Compound	Symmetry	System	Method	Remark	Average volume per atom [Å³/atom]	lab value
CuPtCd$_4$	P4/mmm	-	r²SCAN	-	20.9	-
Ag$_2$InGaS$_4$	I-4	-	HSE06	-	23.3	-
La$_3$RuSb	Pm-3m	-	SCAN	-	31.6	-
InAl7As5P3	R3m	-	PET-OMat-S+D3(BJ) (machine-learned potential)	-	22.4	-
Ba2AgAuO4	C2/m	-	GGA-PBEsol	-	17.4	-
LaAg$_2$Al$_2$	I4/mmm	+0.75% biaxial strain in the (110) plane	HSE06	-	21.8	-
rock-salt TiN	Fm-3m	-	MS-B86bl	-	9.6	volume = 9.49 Å³/atom (diffraction)
LiRuAs$_2$O$_6$	R3	-	HSE06	not the ground state; doubtful	13.7	-
RbCaSbCl$_6$	P312	-	HSE06	-	34.9	-
Ti$_3$S$_2$Te$_4$	P3m1	at 4 GPa	LDA	-	21.2	-
triclinic GaPS2TeSe	#1	-	r²SCAN	-	27.0	-
GaAl$_2$P$_2$As	I-4m2	+4.5% biaxial strain in the (001) plane	mBEEF	-	22.2	-
Mg$_2$ScPd$_3$	P4/mmm	+1.5% uniaxial strain along [110]	GGA-PBEsol	-	16.3	-
Al$_3$BP$_3$Sb	P3m1	-	r²SCAN	-	20.2	-
HfRhPdAg	Pmmm	-	PET-MAD-S 1.6 (machine-learned potential)	-	16.0	-
Mg$_3$Zn$_2$S$_2$SeTe$_2$	Cm	-	GGA-PBEsol	-	25.3	-
Mg$_2$CdHgZn$_2$Te$_6$	P2	+2.4% biaxial strain in the (001) plane	GGA-PBEsol	-	28.9	-
K2NiF4-type Ca$_2$SiO$_4$	-	+2% biaxial strain in the (100) plane	rigid-ion Morse (force field)	-	11.2	unstrained Ca2SiO4 (P21/c): volume = 12.38 Å³/atom (diffraction)
Nb$_2$TeSe$_3$	P3m1	-	r2SCAN+D3(BJ)	-	23.0	-
Pt$_3$TeS$_5$	Cm	-3% uniaxial strain along [010]	rVV10	-	20.7	-
Ge$_4$SSe$_2$Te	Cmmm	-	GGA-PBEsol	-	21.8	-
HfIn$_2$Tl	I-4m2	-	PET-OMat-S (machine-learned potential)	-	23.4	-
Ga$_2$SiSe	I-42d	+1% biaxial strain in the (100) plane	r²SCAN	-	23.4	-
ZrNbSe$_4$	P2/m	-	rVV10	-	24.2	-